Calculated properties

At the DFT (r2SCAN) level, an atomically thin sheet of GeS2 (-1.5% in-plane uniaxial strain perpendicular to the shortest lattice vector) shows a strain-induced change in total energy of 2.670 meV per atom and a uniaxial stress as force per unit width (positive for tension) of -1.379 N/m. According to DFT (r2SCAN), rhombohedral Ta-W-Co-Cu compound TaWCo3Cu (#160) (remark: doubtful: it includes the strain energy of another functional's geometry) has a ΔH_f of 0.2 eV/atom. According to DFT-PBEsol, rhombohedral iron nickel sulfide FeNi3S8 (#148) has a ΔH_f of -0.4 eV/atom. According to DFT-PBE, rhombohedral magnesium zinc oxide Mg2Zn5O7 (#160) has an electron effective mass of 0.20 mₑ. According to DFT-PBE, h-BN has a computed lowest direct band-gap energy E_dir of 3.530 eV. When BN (hexagonal (h-BN), P63/mmc) is measured, the smallest direct gap is 6.45 eV (film, doped, 300 K, photocurrent excitation spectroscopy). According to DFT (LDA), CuVSSe (Pmm2) (-1% biaxial strain in the (001) plane) has a V/N of 19 Å3/atom. According to DFT-PBEsol, tetragonal indium telluride In2Te5 (#87) has an elastic stiffness constant C33 of 53.81 GPa, an elastic stiffness constant C44 of 12.14 GPa, a ν_H of 0.193, a longitudinal sound speed in the polycrystalline material of 2.544 km/s, a S-wave velocity of the polycrystalline material of 1.570 km/s and a θ_D from the mean sound velocity of 160.4 K. According to r2SCAN+rVV10, Sb2Te3 (C2/c) (at 2 GPa) has a near-Fermi-level density of states (DOS, window half-width ≈ 0.2 eV) of 0.372 states/eV per atom.